| compound | symmetry | theory | bulk modulus B0 [GPa] | lab value |
|---|---|---|---|---|
| Ni11O12 | P-3m1 | r2SCAN | 204 | - |
| RaTl4Se7 | Pmn21 | r2SCAN | 20 | - |
| rutile magnesium fluoride | - | r2SCAN | 105 | bulk modulus = 99.1 GPa |
| NbTa5Ti6N14 | P1 | r2SCAN | 280 | - |
| BeCd4S5 | I-4 | r2SCAN | 66 | - |
| GePo | R3m | r²SCAN+rVV10 | 36 | - |
| HfSrS2 | P63/mmc | r2SCAN | 93 | - |
| ZnHgSiO4 | I-4 | r2SCAN | 100 | - |
| BeCaGe | P-6m2 | r2SCAN | 63 | - |
| Ge4SiO4TeSe5 | C2221 | r2SCAN | 10 | - |
| Zn4PtPd3 | I4/mmm | r2SCAN | 170 | - |
| ZnTeSe2 | I-43m | r2SCAN | 15 | - |
| HfSc3N4 | Cmmm | PBEsol | 231 | - |
| Mo2GaB | P63/mmc | PBEsol | 208 | - |
| Ni4Si3P | Pm | r2SCAN | 175 | - |
| Cd2HgMgSe4 | I-42m | r²SCAN+rVV10 | 53 | - |
| ZrY5N4F4 | P2/m | r²SCAN+D4 | 122 | - |
| Ni4SiP7 | R3 | r2SCAN | 152 | - |
| TiMoSi4 | P4/mmm | r2SCAN | 179 | - |
| W6MgO12 | R3 | PBEsol | 122 | - |
| sodium zinc orthosilicate | C2221 | r2SCAN | 78 | - |
| Zr3Zn | Pm-3m | r²SCAN+rVV10 | 100 | - |
| TiMo2C3 | P-6m2 | r2SCAN | 332 | - |
| SnGaSr | P3m1 | LDA | 47 | - |
| sodium dimolybdate | Cmce | r2SCAN | 51 | - |
| BeTcCr3 | R3m | r2SCAN | 153 | - |
| 2H-molybdenum disulfide | - | r²SCAN+D4 | 55 | bulk modulus = 53.4 GPa (powder, energy-dispersive synchrotron XRD in a diamond anvil cell) |
| Nb7TaGa8Ba16O48 | Fm-3m | r2SCAN | 170 | - |
| Ti2HfSc5N8 | C2/m | r2SCAN | 240 | - |
| La4O10 | C2/m | r²SCAN+rVV10 | 113 | - |
| Li2SrSiTe2Se2 | Fmm2 | r²SCAN+rVV10 | 31 | - |
| BaSrZnMoO6 | F-43m | PBEsol | 145 | - |